Calculated properties

BEEF-vdW gives Cl (P21/c) (at 1.5 GPa) (remark: doubtful: it relaxed to a cell whose proportions differ from the given one's by over 8%) a V/N of 28.2 Å³/atom. Measurements on Cl (Cmce) at ambient pressure find a volume of 27.53 Å³/atom (22 K, diffraction). N12 gives BeCd3Se4 (I-42m) a bulk modulus K of 56 GPa. r2SCAN meta-GGA gives CaLa2In (P4/mmm) a density of states N(E) averaged over approximately EF ± 0.2 eV of 1.312 states/eV per atom, a mean magnitude of the group velocity on the Fermi surface of 2.483 10⁵ m/s, a Drude ħω_p (rms average over x, y and z) of 2.812 eV, an unscreened plasma energy in the basal plane of 3.135 eV, an unscreened plasma frequency along c of 2.014 eV and a direction-averaged ρλ of 17.60 10⁻¹⁶ Ω m². MS1 gives Ta3B2S (P6_3/mmc) a density of states N(E) averaged over approximately EF ± 0.4 eV of 0.299 states/eV per atom. PET-OMAD-S (machine-learned potential) predicts that Pt2Mo-type MoNi2 (-1.5% biaxial strain in the (001) plane) has a strain-induced change in total energy of 8.000 meV/atom and a direction-averaged in-plane stress σip (positive for tension) of -7.269 GPa. DFT (PBEsol) gives Cs3Li2Br5 (Imm2) a bulk modulus K of 16 GPa. DFT (PBEsol) gives strontium aluminum niobate (I4/m) (+1.2% uniaxial strain along [110]) a lowest Γ-point phonon frequency excluding acoustic modes (imaginary reported as negative) of -51.19 cm⁻¹, a ⟨ε∞⟩ of 4.639 and a directionally averaged long-wavelength refractive index of 2.154. DFT (PBEsol) gives HfGeO4 (Cmmm) a formation energy of -2.65 eV atom⁻¹. MACE-MPA-0 (machine-learned potential) predicts that RbCd4P2Bi (R-3m) has a formation energy of -0.16 eV atom⁻¹. r2SCAN+rVV10 gives Mn2FeGe (F-43m) a density of states N(E) averaged over approximately EF ± 0.2 eV of 0.547 states/eV per atom, a mean magnitude of the group velocity on the Fermi surface of 3.659 10⁵ m/s, a degree of spin polarisation around EF of 18.96 % and a maximum local spin moment of 3.379 μ_B. r2SCAN+D3(BJ) predicts that Cs2CaMgP2 (P-4m2) has a calculated band gap of 1.80 eV. DFT (PBEsol) gives Rb2ClBr (P4/mmm) (remark: without LO-TO splitting) an ω_max(Γ) of 105 cm⁻¹. DFT (PBEsol) gives Mg2InHf3Ir6 (Immm) a bulk modulus K of 208 GPa. vdW-DF-cx predicts that LaPdGa (Imm2) (remark: doubtful: it includes the strain energy of another functional's geometry) has a formation energy of -0.84 eV atom⁻¹. HSEsol predicts that dihafnium silicide (I4/mcm) (+2.4% biaxial strain in the (001) plane, other dimensions held) has a lowest Γ-point phonon frequency excluding acoustic modes (imaginary reported as negative) of 99.15 cm⁻¹. DFT (PBEsol) predicts that LaPd2GeSi (I4mm) (on the lattice of LaCu2GeSi) (remark: without LO-TO splitting) has an ω_max(Γ) of 379 cm⁻¹. HSE06+D3 gives gamma-indium monoselenide (R3m) (-3% uniaxial strain along [1-100]) a lowest Γ-point phonon frequency excluding acoustic modes (imaginary reported as negative) of 40.42 cm⁻¹. DFT (PBEsol) predicts that In2Ga2NSb3 (P3m1) (+2.4% shear strain between [11-20] and [0001]) (remark: without LO-TO splitting) has an ω_max(Γ) of 500 cm⁻¹. HSE06 hybrid DFT gives tetragonal lanthanum vanadate (I4_1/amd) (+2% uniaxial strain along [001]) a calculated minimum direct energy gap of 4.532 eV. r2SCAN meta-GGA gives B2AsSb (R3m) (on the lattice of B2PSb) a mean nearest-neighbour distance of 2.084 angstrom and a mean distance d_avg of the 4 nearest atoms from the As site of 2.085 angstrom. DFT-LDA gives MgNbOsGa (F-43m) a V/N of 14.9 Å³/atom. PET-OMAD-S (machine-learned potential) predicts that B1 indium nitride (-2.4% biaxial strain in the (110) plane, other dimensions held) has a strain-induced change in total energy of 20.48 meV/atom and a direction-averaged in-plane stress σip (positive for tension) of -11.44 GPa. DFT (PBEsol) predicts that InAlBSb3 (P3m1) has a C33 of 132.1 GPa, a C44 of 25.17 GPa, a Poisson's ratio νH in the Hill approximation of 0.289, an empirical Vickers hardness estimate of 4.142 GPa, a longitudinal sound speed in the polycrystalline material of 4.172 km/s and a transverse acoustic velocity vT in polycrystalline form of 2.271 km/s. r2SCAN meta-GGA predicts that In4AlAs4Sb (R3m) has a V/N of 28.7 Å³/atom.